Calculated properties

1. FeSi-type manganese monosilicide(0 0 1) surface, 6.8 Å film: RPBE (remark: doubtful: it includes the strain energy of another functional's geometry) surface energy 1.9 J/m^2
2. LiBO2 (space group P21/c), neutral O vacancy (4-fold site), 32-atom cell, from the pure elements: GGA-PBEsol defect formation enthalpy ΔH_f 6.6 eV
3. germanium (Ge) (space group Ia-3), (1 1 0) facet, 7.5 Å film, hydrogen-capped: GGA-PBE slab thickness between the outermost non-H nuclei 7.120 Å, shortest distance between non-H atoms 2.431 Å
4. Mo2S3Te (space group P3m1), neutral Mo-on-Te antisite, 24-atom cell, from the pure elements: MACE-MPA-0 (machine-learned potential) (remark: doubtful: it includes the strain energy of another functional's geometry) defect formation enthalpy ΔH_f 2.5 eV
5. antifluorite diiridium phosphide(1 1 1) surface, 12.9 Å film: RPBE density of states within about 0.2 eV of the Fermi energy 0.409 states/eV per atom
6. SnSSe(1 1 0) surface (space group Imma), 10.6 Å film: DFT-LDA IP 6.0 eV
7. KNaTaNbO6 (space group Pmmm): DFT-LDA (remark: doubtful: the cell and its end members may not have kept one structure) energy of mixing ΔE_mix (reference states: Na2TaNbO6 and K2TaNbO6, both in space group P4/m) 12.68 meV atom⁻¹
8. GaAl4Sb5 (space group R3m), (11-20) surface, 6.5 Å film: MACE-MPA-0 (machine-learned potential) surface energy 0.5 J/m^2
9. B3P2N (space group Cmcm): HSE calculated lowest direct bandgap 0.474 eV
10. ordered CuIn0.5Al0.5O2 (space group Pnnm), neutral In vacancy (V_In), 32-atom cell: r²SCAN total magnetic moment per cell 3 Bohr magnetons, largest local spin magnetic moment μ_spin 0.304 Bohr magnetons
11. zabuyelite (lithium carbonate) (space group C2/c), (0 0 1) facet, 5.6 Å film: PBE0@PBE calculated energy band gap 7.4 eV; vs experimental value: bulk Li2CO3 (C2/c): optical gap = 7.5 eV (roughly, between 7.1 and 7.6 eV by the onset's assumed shape, at 295 K, by reflection electron energy loss spectroscopy)
12. Sc6InN7 (space group C2/m), neutral Sc vacancy (site 1 of 3), 28-atom cell: HSE (remark: doubtful: the moment doesn't fit the electron count, so bands are partly filled on this k-mesh) calculated widest band gap in the vicinity of the Fermi level 1.440 eV, calculated energy separation between the highest filled and lowest empty states 0.000 eV, total magnetic moment per cell 2.253 Bohr magnetons, largest local spin magnetic moment μ_spin 0.475 Bohr magnetons
13. YLuSe2F2(11-20) surface (space group R-3m), 8.1 Å film: HSE calculated lowest direct bandgap 3.403 eV
14. TiSnSe4 (space group P-3m1): optB88-vdW density of states within about 0.4 eV of the Fermi energy 0.273 states/eV per atom
15. anatase TiO2 (space group I41/amd), F substituting for O, 1 in 20: GGA-PBE lattice parameter a 3.833 Å, unit cell dimension c 9.622 Å, average distance from the impurity site to the 3 nearest atoms 2.139 Å, per-atom volume change ΔV/V_0 0.672 %
16. ordered Sn0.5Ge0.5Se2 (space group C2/m), 2D slab, 1 layer: rVV10 conduction band minimum below the vacuum level 5.6 eV